Calculated properties

When 1T-TiSe2 (P-3m1) (at 4 GPa, started as P-3c1) is calculated with HSE06+D3(BJ), the theoretical band-gap energy is 0.00 eV. In the lab, TiSe2 (1T, normal state (1x1x1), P-3m1) at ambient pressure shows a band gap of 0.08 eV (300 K, ARPES).